Calculated properties

r²SCAN run on cuprite (copper(I) oxide), (111) surface, 9.7 Å thick finished: surface energy γ = 0.97 J/m²
PBEsol run on ordered Si₀.₇₅Ge₀.₂₅ (space group C2) finished: calculated bandgap energy = 0.89 eV
PBE run on ordered Mg₀.₅Zn₀.₅HfO₃ (space group R3) (remark: doubtful) finished: hole effective mass mh* harmonically averaged over directions = 1.477 mₑ
PBE run on In2AlP2Sb (space group I4mm), neutral Sb-on-P antisite (next to 5 In), 30-atom cell, from the pure elements finished: defect formation energy = -0.12 eV
PBE run on AgBaO₂, slab model of the (001) surface, thickness: approx. 9 Å, indexing: ordered cell, substitution: K for outermost Ba finished: work function Φ = 4.90 eV
PBE+D3 run on beta-AlGaO₃(001), 22.0 Å thick finished: calculated bandgap energy = 1.69 eV [experiment: AlGaO3 (alloy, R-3c): band gap = 6.45 eV (film, XPS energy-loss onset)]
PBE run on C14 Co₂Ta finished: DOS near EF (about ±0.4 eV) = 1.421 states/eV per atom, spin polarization around the Fermi energy = -9.50 %, max. atomic spin moment ms = 0.726 μB
PBE run on LaH2, (111) film, about 10 Å thick, with I for the outermost H finished: DOS near EF (about ±0.2 eV) = 0.278 states/eV per atom
r2SCAN+rVV10 run on VNbO₅(010) (space group Cm), 9.2 Å thick finished: surface energy γ = 0.84 J/m²
PET-MAD-S 1.6 (machine-learned potential) run on ordered Ge₁.₅Sn₀.₅SiN₄ (space group Pm) finished: bulk modulus = 187 GPa
LDA run on SnGeCSi5 (space group Cm) (remark: doubtful: the cell and its end members may not have kept one structure) finished: ΔE_mix vs. Cm SnGe₂Si₅ and Cm SnC₂Si₅ = 131.7 meV per atom
PBE run on ordered Mg₀.₈Zn₀.₂S (space group C2/m) finished: closest atom–atom distance = 2.573 Å
HSE06@PBE run on Mg2AsI (space group R3m) finished: calculated direct band gap = 1.449 eV
MACE-MPA-0+D3(BJ) (machine-learned potential) run on Hf3ZrP4I4 (space group P3m1) finished: arithmetic mean of the Voigt and Reuss shear moduli = 13.73 GPa, isotropic Young's modulus in the Voigt–Reuss–Hill (VRH) scheme = 35.61 GPa, elastic constant C11 = 113.5 GPa, elastic constant C12 = 36.17 GPa, elastic constant C13 = 7.82 GPa, elastic constant C33 = 21.81 GPa
HSE06 run on stishovite (silicon dioxide), (001) surface, 6.7 Å thick finished: calculated direct band gap = 4.361 eV [experiment: bulk SiO2 (P42/mnm): optical gap = 8.75 eV (single crystal, 290 K, optical absorption threshold)]
revTPSS run on TiWAlSn3 (space group Cc) (remark: doubtful: it includes the strain energy of another functional's geometry) finished: heat of formation = -0.09 eV atom⁻¹
LDA run on hessite (silver(I) telluride), (010) surface, 4.4 Å thick finished: CBM depth below vacuum = 4.22 eV
HSE06@PBE run on InKS₂(112̄0) (space group R3̄m), 7.8 Å thick finished: ionisation energy = 5.91 eV
r²SCAN run on SnSi₂(112̄0) (space group P3̄m1), 4.1 Å slab, dangling bonds saturated with H finished: CBM depth below vacuum = 3.02 eV
HSE06@PBE run on Si₂N₂O (disilicon dinitride oxide) (space group Cmc2₁), neutral native Si interstitial (Siᵢ), cell size N_atoms = 30 finished: calculated largest gap near EF = 3.299 eV, calculated E_gap (HOMO-LUMO) = 3.299 eV
revPBE run on ordered GeTe₀.₆₂₅Se₀.₃₇₅, nanosheet finished: CBM depth below vacuum = 3.25 eV
PBE run on C14 Laves phase TiFe2 (space group P63/mmc), V substituting for Ti, 25% V (remark: doubtful) finished: DOS near EF (about ±0.4 eV) = 1.286 states/eV per atom, spin polarization around the Fermi energy = -7.72 %, total magnetic moment per cell = 3.202 μB, max. atomic spin moment ms = 0.777 μB
MACE-MPA-0+D3(BJ) (machine-learned potential) run on InGaZnO₄ (IGZO) (space group R3m), (112̄0) surface, 8.4 Å thick finished: surface energy γ = 1.31 J/m²
PBE run on ZnLi₂Ge₂O₆ (space group P2) finished: average distance d_avg from Ge to the 4 nearest atoms = 1.771 Å
r2SCAN+SOC run on WC-type tantalum monocarbide(112̄0), 6.0 Å thick finished: work function Φ = 4.02 eV [experiment: TaC (Fm-3m): work function = 3.7 eV (approximate, in vacuum)]
PBEsol run on Al₂Ni₂CoTi(010) (space group Amm2), 4.1 Å thick finished: DOS near EF (about ±0.2 eV) = 0.771 states/eV per atom
LDA run on Sn₅Si (space group P3̄m1), neutral Cu interstitial defect (Cuᵢ), cell size N_atoms = 36 (remark: doubtful) finished: total magnetic moment per cell = 0.000 μB, max. atomic spin moment ms = 0.000 μB
PBE run on SnGeSiN₄(010) (space group P2₁/m), 7.8 Å thick (remark: doubtful: it includes the strain energy of another functional's geometry) finished: surface energy γ = 1.70 J/m²
r²SCAN run on Ti2MoWGe4Si4 (space group C2) finished: average distance d_avg from Mo to the 14 nearest atoms = 2.875 Å, average distance d_avg from W to the 14 nearest atoms = 2.875 Å
PBE run on NiPtSi₂ (space group Pmn2₁) finished: length of lattice vector a = 3.514 Å, lattice parameter b = 5.405 Å, cell length c = 5.848 Å, ρ = 9.267 g/cm^3, average distance from each atom to its closest neighbor = 2.366 Å, closest atom–atom distance = 2.361 Å
r²SCAN run on NiPd, slab model of the (110) surface, ~9 Å slab cut parallel to {100} of the cubic parent structure, with Cu occupying the outermost Pd sites finished: DOS near EF (about ±0.2 eV) = 1.124 states/eV per atom, spin polarization around the Fermi energy = -75.87 %, max. atomic spin moment ms = 0.940 μB
PBEsol run on Cu₅Ni, slab model of the (010) surface, thickness of about 11 Å, with substitution of the outermost Cu by Fe finished: work function Φ = 4.72 eV